Computed values

Measurements on SrP2O6 (phase not stated) find a formation enthalpy of -587.5 kcal/mol, or -2.831 eV/atom (derived from vapour pressure data, Knudsen effusion).
Task: estimate the LDA result for strontium metaphosphate (SrP₂O₆) (space group P-31m) (remark: doubtful: it includes the strain energy of another functional's geometry).
Answer: enthalpy of formation -2.8 eV/atom

Q: What does HSE06 give for Ti2CuAl3 (space group R-3m)?
A: The transverse elastic wave velocity in the polycrystal is 4.486 km/s and the Debye temperature (elastic) is 596.3 K.

As measured, TiYGe (P4/nmm) has a volume of 20.85 Å³/atom (diffraction).
Task: estimate the HSE06 result for TiYGe (space group P4/nmm).
Answer: volume 21 A^3/atom

In experiments on TiS2 (C6, P-3m1), the optical gap is 0.7 eV (298 K, Ti1+xS2, x near 0).
Task: estimate the TASK result for cubic TiS2 (space group Fd-3m) (remark: doubtful: so small a gap may close between the k-points).
Answer: calculated band gap Eg 0.1 eV

Task: estimate the LDA result for Hg₄STe₃ (space group Pmm2) (with the lattice vectors of Cd₄STe₃).
Answer: calculated band gap Eg 0.0 eV

Task: estimate the PBEsol0 result for Ag2HgSnS2Se2 (space group Fmm2) (+2.4% biaxial strain in the (001) plane).
Answer: calculated lowest direct bandgap 1.076 eV

Q: What does r²SCAN give for SnCa₄As (space group P4/mmm)?
A: The volume is 32 A^3/atom.

Task: estimate the rVV10 result for GeBiTe₂Se (space group C2) ((001) plane strained biaxially by -0.5%).
Answer: energy difference ΔE with respect to the unstrained lattice 0.334 meV per atom and average in-plane stress (tensile positive) -0.330 GPa

Task: estimate the r²SCAN result for PdLiKO₂ (space group C2/m).
Answer: enthalpy of formation -1.2 eV/atom

Measurements on Li2SiF6 (P321) find a formation enthalpy of -688.9 kcal/mol (298 K).
Task: estimate the PET-MAD-S 1.6 (machine-learned potential) result for lithium silicofluoride (Li₂SiF₆) (space group P-31m).
Answer: enthalpy of formation -3.4 eV/atom

Q: What does GW (G₀W₀@HSE06) give for Zn2CdHgS3Se (space group Pm)?
A: The calculated lowest direct bandgap is 1.843 eV.

Task: estimate the PET-MAD-S 1.6+D3(BJ) (machine-learned potential) result for ScYF₆ (space group Fm-3m).
Answer: polycrystalline shear modulus in the Voigt-Reuss-Hill approximation 35.04 GPa, E_VRH 92.71 GPa, single-crystal elastic constant C11 228.7 GPa, single-crystal elastic constant C12 16.53 GPa, single-crystal elastic constant C44 12.92 GPa and isotropic Poisson ratio (VRH) 0.323

Experimentally, unstrained LaFeO3 (Pnma) has an ordered moment of 3.77 μB (powder, for Fe, time-of-flight neutron diffraction).
Q: What does r2SCAN+rVV10 give for rhombohedral LaFeO3 (space group R-3c) (-2% uniaxial strain along [0001])?
A: The degree of spin polarisation around EF is -18.78 %, the maximum local spin moment is 3.923 Bohr magnetons, the energy difference ΔE with respect to the unstrained lattice is 3.729 meV per atom and the uniaxial stress (tension positive) is -4.552 GPa.

Q: What does WC give for HgZr₂N (space group Cmcm)?
A: The electronic DOS in a window of about ±0.2 eV centered on the Fermi energy is 0.534 states/eV per atom.

Task: estimate the r²SCAN result for TaGeSi (space group Cmmm).
Answer: enthalpy of formation -0.2 eV/atom

Q: What does r2SCAN+D3(BJ)-ATM give for AuAg₂K₃F₆ (space group C2/m)?
A: The conduction-band effective mass is 1.14 m_0.